Simulation summary

| compound | space group | case | functional | result | experimental value |
|---|---|---|---|---|---|
| Sn3Se4S2 | - | free-standing 2D crystal, in-plane uniaxial ε = +2%, ⊥ shortest lattice translation | HSE06@PBE | electron affinity (EA) 5.14 eV | - |
| TiBr2 | - | free-standing 2D crystal, uniaxial strain εxx = +2.4%, x ∥ shortest lattice vector | HSE06 | calculated direct gap Eg,dir 0.738 eV | - |
| BiGaS3 | - | free-standing 2D crystal | HSE06@PBE | electron affinity (EA) 3.95 eV | - |
| Y2GeSiO7 | Cm, #8 | - | PBE | lowest optical phonon frequency at Γ (imaginary shown as negative) 92.13 cm-1 | - |
| LiNbO3 | C2/m, #12 | (001) plane strained biaxially by -1% | MACE-MPA-0+D3(BJ) (machine-learned potential) | V/N 11.8 Å3/atom | unstrained LiNbO3 (R3c): volume = 10.62 Å³/atom (diffraction) |
| Rb4HCl3 | P4/mmm, #123 | (100) plane strained biaxially by -1.5% | PET-MAD-S 1.6 (machine-learned potential) | V/N 34.1 Å3/atom | - |
| CoNiF4 | P21/c, #14 | uniaxial [010] strain of -1.5% | SevenNet-l3i5 (machine-learned potential) | V/N 11.8 Å3/atom | - |
| Mn2GaAl | Pmmm, #47 | ↑↓↑↓ spin stacking of (001) planes | PBE | lattice parameter a 2.713 Å; b-axis length 3.668 Å; cell length c 5.449 Å; theoretical density 6.325 g/cm3; mean nearest-neighbour (NN) spacing 2.657 Å | - |
| Na2PdC2 | P-3m1, #164 | under 2.5 GPa pressure | optB88-vdW | effective mass of electrons 0.21 m_0 | - |
| Pt2Si | I4/mmm | +3.6% biaxial strain in the (110) plane | WC | calculated E_gap 0.00 eV | - |
| Sb2Ga2P3As | Pm, #6 | - | MACE-MPA-0 (machine-learned potential) | lowest optical phonon frequency at Γ (imaginary shown as negative) 37.00 cm-1 | - |
| MgZn3O4 | I-42m | - | PBEsol | hole effective mass (harmonic mean over directions) 0.611 m_0 | - |